β-NaFeO2-type zinc germanium dinitride; GGA-PBE; volume per atom: 11.8 Å^3/atom; vs experiment: volume = 11.40 Å³/atom (diffraction)